First-principles data

With r2SCAN, we obtain for HfO2 (Pbcn) a volume of 12 Å³ per atom. In experiments on HfO2 (P21/c), the volume is 11.53 Å³/atom (diffraction).
Calculations on tetragonal Ga3Ni4La2Ge (P-4m2) with r2SCAN yield a volume of 17 Å³ per atom.
Calculations on triclinic TiTl3OF5 (P1) with r2SCAN yield a volume of 18 Å³ per atom.
Calculations on monoclinic La4As3S (P2/c) with r2SCAN+rVV10 yield a volume of 28 Å³ per atom.
With r2SCAN, we obtain for ZrMoFe (Amm2) a volume of 17 Å³ per atom.
With r2SCAN, we obtain for orthorhombic ZnCa (Pnma) a volume of 26 Å³ per atom.
Calculations on trigonal SrI2·6H2O (P321) with r2SCAN+rVV10 yield a volume of 13 Å³ per atom.
Calculations on rhombohedral YbFrSe2 (R-3m) with r2SCAN+rVV10 yield a volume of 32 Å³ per atom.
With r2SCAN+U+rVV10, we obtain for triclinic Cu2TlRb2Cl6 (P-1) a volume of 28 Å³ per atom.
With r2SCAN, we obtain for Ba2LaCu5S6 (C2/m) a volume of 21 Å³ per atom.
Calculations on rhombohedral Ag6SbF12 (R-3) with r2SCAN yield a volume of 16 Å³ per atom.
Calculations on CdPtSn2O6 (Cmmm) with r2SCAN yield a volume of 13 Å³ per atom.
Calculations on Ba3Ag2Bi4 (C2/m) with r2SCAN+rVV10 yield a volume of 34 Å³ per atom.
Calculations on tetragonal Rh2NbZr3 (P4/mmm) with r2SCAN yield a volume of 18 Å³ per atom.
Calculations on tetragonal Zn5Sr4Ba (P4/mmm) with r2SCAN yield a volume of 30 Å³ per atom.
Calculations on orthorhombic RuMn2Si (Pmm2) with r2SCAN yield a volume of 13 Å³ per atom.